r²SCAN+U gives spiroffite (Mn₂Te₃O₈) a largest atomic moment of 4.17 μB, a magnetisation of 0.00 T and a lead of parallel spins over the best other order of -11 meV per magnetic atom.
r²SCAN gives rhombohedral NpSc₆O₁₂ in R3̄, #148 (remark: the magnetic order is undecided) a largest atomic moment of 1.01 μB, a magnetisation of 0.05 T and a lead of parallel spins over the best other order of 0.0 meV per magnetic atom.
r²SCAN gives rhombohedral Cr₆Ta₇ in R3̄m, #166 a largest atomic moment of 1.14 μB, a magnetisation of 0.01 T, a size of the spin polarisation at Fermi level of 0.00 % and a lead of parallel spins over the best other order of -6 meV per magnetic atom.
r²SCAN+U predicts that monoclinic V₄MnCoO₁₂ in C2/m, #12 (remark: the magnetic order is undecided) has a largest atomic moment of 4.10 μB, a magnetisation of 0.12 T and a lead of parallel spins over the best other order of -1 meV per magnetic atom.
r²SCAN+U predicts that inverse trirutile WCr₂O₆ has a largest atomic moment of 2.40 μB, a magnetisation of 0.00 T and a lead of parallel spins over the best other order of -10 meV per magnetic atom. Measurements on it find an ordered moment of 2.14 μB (for Cr, 4.2 K).
r²SCAN gives antiperovskite manganese nickel nitride a largest atomic moment of 3.08 μB, a magnetisation of 0.00 T, a size of the spin polarisation at Fermi level of 0.00 % and a lead of parallel spins over the best other order of -42 meV per magnetic atom.
r²SCAN+U gives Cu2ZnMn3O8 in P4332 a largest atomic moment of 2.80 μB, a magnetisation of 0.73 T and a lead of parallel spins over the best other order of 12 meV per magnetic atom.
r²SCAN predicts that cubic ZnNi₆Mn in Fm3̄m, #225 has a largest atomic moment of 3.43 μB, a magnetisation of 0.86 T, a size of the spin polarisation at Fermi level of 31 % and a lead of parallel spins over the best other order of 58 meV per magnetic atom.
r²SCAN+U predicts that orthorhombic Ga₂FeO₄ in Imma, #74 has a largest atomic moment of 3.44 μB, a magnetisation of 0.00 T and a lead of parallel spins over the best other order of -22 meV per magnetic atom.
r²SCAN predicts that hexagonal Mn₃LuB₂ in P6/mmm, #191 has a largest atomic moment of 2.32 μB, a magnetisation of 1.08 T, a size of the spin polarisation at Fermi level of 41 % and a lead of parallel spins over the best other order of 47 meV per magnetic atom.
r²SCAN gives Mn3WO6 in R-3 a largest atomic moment of 4.04 μB, a magnetisation of 0.00 T and a lead of parallel spins over the best other order of -33 meV per magnetic atom. Experimentally, Mn3WO6 (Ni3TeO6-type, R3) has an ordered moment of 4.2 μB (for Mn, 5 K, neutron powder diffraction).
r²SCAN+U gives triclinic Ti₅GaFe₆O₁₈ in P1, #1 a largest atomic moment of 3.87 μB, a magnetisation of 0.56 T and a lead of parallel spins over the best other order of -39 meV per magnetic atom.
r²SCAN+rVV10 gives tetragonal Pt₂GdSi₂ in P4/nmm, #129 (remark: the magnetic order is undecided) a largest atomic moment of 7.09 μB, a magnetisation of 0.00 T, a size of the spin polarisation at Fermi level of 0.00 % and a lead of parallel spins over the best other order of -2 meV per magnetic atom.
r²SCAN predicts that orthorhombic MnVP in Pnma, #62 has a largest atomic moment of 2.21 μB, a magnetisation of 0.00 T, a size of the spin polarisation at Fermi level of 0.00 % and a lead of parallel spins over the best other order of -71 meV per magnetic atom.
r²SCAN predicts that gamma titanium aluminide (remark: the magnetic order is undecided) has a largest atomic moment of 0.40 μB, a magnetisation of 0.00 T, a size of the spin polarisation at Fermi level of 0.00 % and a lead of parallel spins over the best other order of -1 meV per magnetic atom.
r²SCAN gives tetragonal Pt₅Pd₂Fe in P4/mmm, #123 a largest atomic moment of 3.52 μB, a magnetisation of 0.56 T, a size of the spin polarisation at Fermi level of 14 % and a lead of parallel spins over the best other order of 57 meV per magnetic atom.
r²SCAN predicts that orthorhombic Ru₂BiO₇ in I2₁2₁2₁, #24 has a largest atomic moment of 1.12 μB, a magnetisation of 0.00 T, a size of the spin polarisation at Fermi level of 0.00 % and a lead of parallel spins over the best other order of -63 meV per magnetic atom.
r²SCAN predicts that tetragonal Co₅Mn₂SiB₂ in P4/mbm, #127 has a largest atomic moment of 3.39 μB, a magnetisation of 1.14 T, a size of the spin polarisation at Fermi level of 26 % and a lead of parallel spins over the best other order of 50 meV per magnetic atom.
r²SCAN gives Ba3In in Pnma a largest atomic moment of 0.25 μB, a magnetisation of 0.05 T and a size of the spin polarisation at Fermi level of 94 %.
r²SCAN+U gives triclinic Sr₆MnScB₆O₁₈ in P1̄, #2 (remark: the magnetic order is undecided) a largest atomic moment of 3.38 μB, a magnetisation of 0.12 T and a lead of parallel spins over the best other order of 0.0 meV per magnetic atom.
r²SCAN+rVV10 predicts that tetragonal V₃Te₂ in I4/mmm, #139 has a largest atomic moment of 1.40 μB, a magnetisation of 0.10 T, a size of the spin polarisation at Fermi level of 5 % and a lead of parallel spins over the best other order of -21 meV per magnetic atom.
r²SCAN gives monoclinic Co₇Fe₃ in C2/m, #12 a largest atomic moment of 3.01 μB, a magnetisation of 2.29 T, a size of the spin polarisation at Fermi level of 62 % and a lead of parallel spins over the best other order of 139 meV per magnetic atom. Experimentally, Co7Fe3 (Im-3m) has a saturation magnetisation of 1.933 T (298 K).
r²SCAN predicts that monoclinic MnSbO₄ in P2₁/c, #14 (remark: the magnetic order is undecided) has a largest atomic moment of 3.32 μB, a magnetisation of 0.71 T and a lead of parallel spins over the best other order of 0.0 meV per magnetic atom.
r²SCAN predicts that orthorhombic GaPt₅Mn₂ in Pbam, #55 (remark: the magnetic order is undecided) has a largest atomic moment of 4.10 μB, a magnetisation of 0.00 T, a size of the spin polarisation at Fermi level of 0.00 % and a lead of parallel spins over the best other order of -4 meV per magnetic atom.